First-principles data

At the PET-OMat-S (machine-learned potential) level, intermetallic Fe2CoPd (space group P4/mmm) shows an atomic volume of 12.7 Å³ per atom.
According to PBE, LaNbO4 (lanthanum niobate) (space group P-4m2) (at 8 GPa) has a lattice parameter a of 3.598 Å, a lattice parameter c of 5.662 Å, a density ρ of 6.702 g cm⁻³, a mean nearest-neighbour (NN) spacing of 2.152 Å and an average La-site bond length (4 nearest neighbors) of 2.276 Å. When LaNbO4 (monoclinic, C2/c) at ambient pressure is measured, the density is 5.906 g/cm³ (powder, X-ray density, XRD unit cell).
At the PBE level, the potassium magnesium phosphide KMgP (space group P4/nmm) (-4.5% biaxial strain in the (110) plane) shows an atomic volume of 23.6 Å³ per atom.
At the PBE level, the tantalum tungsten carbide Ta3W2C5 (space group C2/m) (-3% biaxial strain in the (001) plane) shows a DOS within ~0.2 eV of EF of 0.352 states/eV per atom.
At the r2SCAN level, the platinum nickel silicide PtNi3Si4 (space group Pm) shows a DOS within ~0.2 eV of EF of 0.274 states/eV per atom.
According to PET-OMAD-S+D3(BJ) (machine-learned potential), Cd3AlGaSnO8 (space group Cm) has an atomic volume of 12.3 Å³ per atom.
At the PBE level, the vanadium manganese phosphide V2Mn12P7 (space group P-6) shows a largest on-site spin moment of 2.440 Bohr magnetons.
According to PBEsol, ZrGa2-type Al2Ti (-0.75% biaxial strain in the (001) plane) has a maximum first-shell Ti–neighbour separation r_max of 2.956 Å and a strain component in the direction normal to (001) of 0.523 %.
At the PBE level, orthorhombic MnCoSi (space group Pnma) shows a lattice parameter a of 5.720 Å, a unit-cell parameter b of 3.649 Å and a lattice parameter c of 6.853 Å. In experiments on MnCoSi (Pnma), a = 5.835 Å (powder, Guinier X-ray diffraction, on the paper's own axes).
At the LDA level, the indium gallium yttrium nitride In2GaYN4 (space group Pm) (-2% uniaxial strain along [001]) shows an effective mass of electrons of 0.12 m_e.
At the LDA level, Ga3P2As (space group P3m1) (+1.5% shear strain between [11-20] and [0001]) shows an effective mass of electrons of 0.08 m_e.
According to PBE, the chromium tantalum nitride CrTaN2 (space group P4/mmm) has a DOS within ~0.2 eV of EF of 0.463 states/eV per atom, a spin polarization near the Fermi level of 12.88 % and a largest on-site spin moment of 2.263 Bohr magnetons.
According to revTPSS, the calcium zirconium indium carbide Ca3Zr3In2C2 (space group P-4m2) has a computed VBM–CBM gap of 0.00 eV.
According to r2SCAN, ZrSi2CGe2 (space group P3m1) has a DOS within ~0.2 eV of EF of 0.425 states/eV per atom.
According to rev-vdW-DF2, CoBN2 (space group P-3m1) (at 8 GPa) has a DOS within ~0.2 eV of EF of 0.324 states/eV per atom.
According to MACE-MPA-0 (machine-learned potential), InB3P4 (space group P-43m) (remark: without LO-TO splitting) has a highest optical phonon frequency at Γ of 473 cm⁻¹.